crystal	symmetry	case	experimental value	functional	volume [Å³ per atom]
double perovskite Sr2LuBiO6	-	-	-	r²SCAN+rVV10	14.4
A15 V3Ge	Pm-3n	-	volume 13.55 Å³/atom (diffraction)	r²SCAN+rVV10	13.2
YAlC	Cmcm	-	-	r²SCAN	17.9
grattarolaite (Fe3O3(PO4))	-	-	volume 11.54 Å³/atom (diffraction)	r²SCAN+U	11.6
AgCuCdSiS4	I-4	-	-	r²SCAN	20.6
dicalcium silicide	Fm-3m	-	-	r²SCAN	30.6
CuGa3As2Te2	P-4m2	-	-	r²SCAN+rVV10	24.6
HfCu2Zn	Fm-3m	-	-	r²SCAN	14.3
Rb2LiTlCl6	Fm-3m	-	-	r²SCAN+rVV10	26.4
norsethite barium magnesium carbonate	R-3c	-	BaMg(CO3)2 (R32): volume 12.21 Å³/atom (diffraction)	r²SCAN	12.2
BaZn2O3	Cmc21	-	-	r²SCAN+rVV10	14.8
rubidium uranate	I4/mmm	-	-	r²SCAN	19.0
Zn8ScIn8Al7O32	Fmm2	-	-	r²SCANh	11.6
Sc3NiSi2	Pnma	-	-	r²SCAN	18.1
SrYAl3O7	Cmm2	-	-	r²SCAN	12.9
Fe3GaAl	R-3m	-	-	r²SCAN	13.7
calcium phosphide	C2/m	-	-	r²SCAN+rVV10	26.9
Zr5S2	C2/c	-	-	r²SCAN	19.6
NbAl	Cmmm	-	-	r²SCAN	16.7
KCu7P8N16	I-4	no spin	-	B3LYP	10.3
alpha-silicon nitride	P31c	-	volume 10.49 Å³/atom (diffraction)	r²SCAN	10.4
Sc3InS6	I41/amd	-	-	r²SCAN+rVV10	22.7
In2GeTe	I-42d	-	-	r²SCAN+rVV10	32.2
Ag2MgSiO4	I-4	-	-	HSE06	13.1
Sc2Co3Si	P63/mmc	-	volume 13.96 Å³/atom (diffraction)	r²SCAN	13.8
Pd4Au5	I4/mmm	-	-	r²SCAN	16.3
K2PdC2	P-3m1	-	-	r²SCAN	23.8
CsPrHgSe3	Cmcm	-	volume 31.99 Å³/atom (153 K, diffraction)	r²SCAN+rVV10	32.5
YNi2Si	Pnma	-	-	r²SCAN	15.0
InSiTe3	P-31m	-	-	r²SCAN+rVV10	31.3
Cu7Si	P-6m2	-	-	r²SCAN	11.5
Sc2Ti2O7	Fd-3m	-	-	r²SCAN	10.7